Simulation summary

Crystal  Space group  Case  Functional  Remark  Result  measured
KMg4SbBi2  P4/mmm, no. 123  -  HSE06  -  calculated bandgap energy 1.2 eV  -
2H-SiC  P63mc  +2.4% biaxial strain in the (11-20) plane, other dimensions held  r2SCAN  -  minimum optical phonon frequency ω_min at the Γ point (imaginary modes negative) 268.9 cm^-1; orientationally averaged electronic relative permittivity εr,∞ 6.739; direction-averaged n(0) 2.596  unstrained SiC (2H, P63mc): refractive index = 2.6686 (at 500 nm); unstrained SiC (P63mc): electronic permittivity = 6.51 (in the basal plane, long-wavelength limit of Cauchy fit to measured indices)
HfBa2OS3  Immm, no. 71  -  LAK  -  formation energy -2.6 eV/atom  -
CoWTa2  Fm-3m, no. 225  -  PBEsol  -  atomic volume 15 Å3/atom  -
LaCu2BiO2Se2  P4mm  +0.5% biaxial strain in the (100) plane  HSE06  -  calculated smallest valence-to-conduction band gap at the same k-point 1.017 eV; elastic strain energy 0.405 meV per atom; average in-plane stress (σxx + σyy)/2 (tensile > 0) 0.725 GPa  -
ZnMgTe2  Pmc21, no. 26  -  HSE06  -  calculated smallest valence-to-conduction band gap at the same k-point 2.539 eV  -
Zn2YCaGe2  P-3m1, no. 164  -  PBEsol  without LO-TO splitting  top zone-centre optical mode 258 cm^-1  -
LaZnInGa2  Imm2  -  r²SCAN+SOC  -  formation energy -0.5 eV/atom  -
KSr2Ca3  P4/mmm  -  PET-MAD-S 1.6 (machine-learned potential)  -  minimum optical phonon frequency ω_min at the Γ point (imaginary modes negative) 38.86 cm^-1  -
chalcopyrite BeGeN2  -  +1.6% (001) biaxial strain  PBEsol  -  elastic strain energy 4.668 meV per atom; average in-plane stress (σxx + σyy)/2 (tensile > 0) 5.199 GPa  -
Sn3S4Se2  C2/m, no. 12  -  B3LYP  -  calculated smallest valence-to-conduction band gap at the same k-point 2.164 eV  -
Al2InNAs2  Immm, no. 71  -  r²SCAN-L  doubtful: it includes the strain energy of another functional's geometry  formation energy -0.1 eV/atom  -
Cs2Ca2AsBi  P4mm, no. 99  -  r2SCAN  -  atomic volume 41 Å3/atom  -
Cr3Ge  Pm-3m, no. 221  -  HSE06  -  density of states within about 0.2 eV of the Fermi energy 0.682 states/eV per atom; average Fermi velocity 3.689 10⁵ m/s  -
IrLiSe2  R-3m, no. 166  -  PBEsol  -  electron band mass 0.32 m₀  -
ZrS  P4/nmm, no. 129  +2% (001) biaxial strain  HSE06  -  atomic volume 18 Å3/atom  unstrained ZrS (P4/nmm): volume = 19.88 Å³/atom (diffraction)
GaB2P3  P3m1, no. 156  +0.8% (0001) biaxial strain  PBEsol  -  elastic strain energy 1.336 meV per atom; average in-plane stress (σxx + σyy)/2 (tensile > 0) 2.002 GPa  -
GaVO4  Cmcm  -  r2SCAN  -  harmonic mean of the directional hole effective masses 1.797 m₀; modulus of rigidity (Hill average) 63.09 GPa; Young's modulus E in the Hill approximation 159.3 GPa; frequency of the highest optical mode at Γ in the computed cell 970.5 cm^-1; Poisson's ratio (Voigt–Reuss–Hill average) 0.263; polycrystalline longitudinal sound velocity 6.649 km/s  -
VNb8  I4/mmm, no. 139  -  r2SCAN  -  a 9.821 Å; c-axis lattice parameter 3.269 Å; D_calc 8.363 g/cm^3; nearest-neighbor distance averaged over all atoms 2.795 Å  -
V2MgO6  C2/m, no. 12  +1.6% (001) biaxial strain  PBEsol  doubtful: this method may have relaxed the cell to another structure than the given one  calculated bandgap energy 2.5 eV  -
Cd2Hg3S3Se2  Imm2  -  GW (G0W0 from r²SCAN)  doubtful: differences from other cells or methods may come from unequal k-meshes, smearings or other settings  calculated smallest valence-to-conduction band gap at the same k-point 0.373 eV  -
NaLi3S2  P-4m2  -  r2SCAN  -  atomic volume 17 Å3/atom  -
A15 PtTi3  -  -1% (111) biaxial strain  r2SCAN  -  atomic volume 16 Å3/atom  unstrained PtTi3 (Pm-3n): volume = 15.91 Å³/atom (diffraction)
MoPt3  P63/mmc  -  HSE06  -  density of states within about 0.4 eV of the Fermi energy 0.507 states/eV per atom  -